First-principles data

We ran HSE06 on Zr2VC3 in P-3m1 (remark: without LO-TO splitting) and found that its maximum zone-center phonon frequency (no LO-TO splitting) is 674 1/cm.
When Ta<sub>3</sub>As in No. 223 (with the lattice vectors of V<sub>3</sub>As) is calculated with BEEF-vdW (remark: without LO-TO splitting), the maximum zone-center phonon frequency (no LO-TO splitting) is 350 1/cm.
Experiment gives GaAs (F-43m) a highest zone-centre phonon of 269.1 cm⁻¹ (polycrystal, 295 K, micro-Raman). When SC16 GaAs is calculated with bond-order (force field) (remark: without LO-TO splitting), the maximum zone-center phonon frequency (no LO-TO splitting) is 314 1/cm.
We ran PBEsol on BAl<sub>4</sub>Sb<sub>5</sub> in No. 8 (remark: without LO-TO splitting) and found that its maximum zone-center phonon frequency (no LO-TO splitting) is 529 1/cm.
When Zr<sub>3</sub>Sb<sub>2</sub>O<sub>3</sub> in No. 63 is calculated with PBEsol (remark: without LO-TO splitting), the maximum zone-center phonon frequency (no LO-TO splitting) is 624 1/cm.
We ran HSE06 on BeCdZn2S4 in I-42m (remark: without LO-TO splitting) and found that its maximum zone-center phonon frequency (no LO-TO splitting) is 526 1/cm.
When In4AlP4As in Imm2 (+3% biaxial strain in the (010) plane, other dimensions held) is calculated with HSE06 (remark: without LO-TO splitting), the maximum zone-center phonon frequency (no LO-TO splitting) is 378 1/cm.
When NiRh<sub>2</sub>Ti in No. 123 is calculated with r2SCAN (remark: without LO-TO splitting), the maximum zone-center phonon frequency (no LO-TO splitting) is 248 1/cm.